Calculated properties

Formula  Space group  Case  Functional  Remark  Result  measured
Mg$_{4}$NbPd$_{5}$  P4/mmm  (101) slab, 8.7 Å film  hybrid DFT (HSE06)  doubtful: it includes the strain energy of another functional's geometry  surface energy 1.54 J/m2  -
InGaBi$_{2}$  -  (110)-cut slab, about 13 Å thick (on the ordered crystal's own axes), with As for the outermost Bi  WC  doubtful  density of states N(E) averaged over approximately E$_{F}$ ± 0.2 eV 0.416 states/eV per atom  -
thenardite-type Cd$_{2}$SiO$_{4}$  -  -  hybrid DFT (HSE06)  -  a-axis length 6.048 Å; length of lattice vector b 9.883 Å; c 11.81 Å; ρ$_{calc}$ 5.965 g/cm³; average nearest-neighbour interatomic distance 1.796 Å; minimum interatomic distance 1.638 Å  a = 6.011 Å (single crystal, single-crystal X-ray diffraction, on the paper's own axes)
Sr$_{4}$Pd$_{2}$LiCuAs$_{4}$  Imm2  -  DFT (r2SCAN)  -  atomic volume 23.4 A^3/atom  -
BaPd2Al  Pmmn  (100) surface, 8.6 Å film  MS-PBEl  doubtful: it includes the strain energy of another functional's geometry  surface energy 0.89 J/m2  -
MgZnS$_{2}$  I$\bar{4}$2d  neutral Zn vacancy defect, 32-atom cell, from the pure elements  DFT-PBEsol  -  defect formation enthalpy ΔH$_{f}$ 4.68 eV  -
zircon-type ZrSiO$_{4}$  -  Zn dopant on a Zr site, 1 in 6  DFT (r2SCAN)  -  calculated largest eigenvalue gap in the neighborhood of the Fermi level 5.014 eV; calculated highest occupied to lowest unoccupied eigenvalue gap 0.000 eV  undoped ZrSiO4 (I41/amd): band gap 7.1 eV (estimate from synchrotron-excited luminescence spectra)
Ti$_{2}$FePtSb$_{2}$  I$\bar{4}$2d  (110) slab, 4.3 Å film  hybrid DFT (HSE06)  -  CBM depth below vacuum 3.72 eV  -